DFT results

Mg3CdO4 (Cmmm); r2SCAN+D3(BJ)-ATM; volume: 10.3 Å³ per atom
CsZn₄P₃ (P4/mmm), uniaxial strain ε = -1.2% along [001]; MACE-MPA-0 (machine-learned potential); volume: 22.1 Å³ per atom; vs experiment: unstrained CsZn4P3 (P4/mmm): volume 21.56 Å³/atom (200 K, diffraction)
TaZr2TiN4 (Pmm2); r²SCAN; volume: 11.1 Å³ per atom
NaRhS₂ (R3̄m); TM; volume: 17.4 Å³ per atom
ferroelectric LiTaO3 (R3c); r²SCAN; volume: 10.5 Å³ per atom; vs experiment: volume 10.57 Å³/atom (293 K, diffraction)
Sc₃B₄ (Immm); r²SCAN; volume: 12.0 Å³ per atom
Zr₂CS MAX phase, -1.5% (101̄0) biaxial strain; r²SCAN; volume: 15.2 Å³ per atom; vs experiment: unstrained Zr2CS (P63/mmc): volume 15.12 Å³/atom (diffraction)
Zr₃SiSe (Cmcm); MACE-MPA-0 (machine-learned potential); volume: 20.5 Å³ per atom
BeO₂ (Pa3̄); DFT-LDA; volume: 6.3 Å³ per atom
Rb₂Cs₂Zn₄AsP₃ (Cm); HSE; volume: 28.3 Å³ per atom
ZnTiO3 (P-1); HISS; volume: 14.1 Å³ per atom
Cd₃Se₂Te (Imm2); B3LYP; volume: 32.5 Å³ per atom
kesterite Cu₂CdGeSe₄ (I4̄); r2SCANh; volume: 23.1 Å³ per atom
Bi₂VO₅ (Cmc2₁); PET-OMat-S (machine-learned potential); volume: 15.4 Å³ per atom
La₂NbVO₈ (I4̄m2); PET-OMat-S (machine-learned potential); volume: 16.3 Å³ per atom
Mo₂VSi₃ (Amm2); r²SCAN; volume: 13.7 Å³ per atom
chalcopyrite ZnGeAs₂ (I4̄2d), +3.6% (001) biaxial strain; DFT-LDA; volume: 23.1 Å³ per atom; vs experiment: unstrained ZnGeAs2 (I-42d): volume 22.40 Å³/atom (diffraction)
MgIn₂SiO₆ (R3); r²SCAN; volume: 10.4 Å³ per atom
Sr₂Hg₂PAs (P6̄m2); HSE; volume: 26.7 Å³ per atom
BeZn₂Te₃ (P3m1); PET-MAD-S 1.6+D3(BJ) (machine-learned potential); volume: 26.1 Å³ per atom
BaN2 (C2/c); HSEsol; volume: 17.7 Å³ per atom; vs experiment: volume 18.39 Å³/atom (295 K, diffraction)
IrPt₃ (P4/mmm); PET-OMAD-S (machine-learned potential); volume: 14.8 Å³ per atom
Ta₄NbWC₃ (P3m1); HSE; volume: 13.5 Å³ per atom
GaAl4N2As3 (I-4m2); PBE0; volume: 16.8 Å³ per atom
GaAsO₄ (C222₁); MACE-MPA-0 (machine-learned potential); volume: 17.0 Å³ per atom; vs experiment: GaAsO4 (P3121): volume 13.63 Å³/atom (293 K, diffraction)
MgZn₂O₃ (I4/mmm), at 4.5 GPa; r²SCAN; volume: 9.4 Å³ per atom
CsYS₂ (R3m); SevenNet-0 (machine-learned potential); volume: 29.8 Å³ per atom
Al₂SiS (I4̄2d); GGA-PBEsol; volume: 21.5 Å³ per atom
Ni2In3 (P-3m1); r2SCAN+rVV10; volume: 17.4 Å³ per atom; vs experiment: volume 17.65 Å³/atom (diffraction)
CaCu4In (F-43m), +0.75% uniaxial strain along [001]; HSE; volume: 16.1 Å³ per atom
AuAgSb₄ (P2/m); HSE; volume: 25.1 Å³ per atom
NaIrS2 (R-3m); r²SCAN; volume: 17.7 Å³ per atom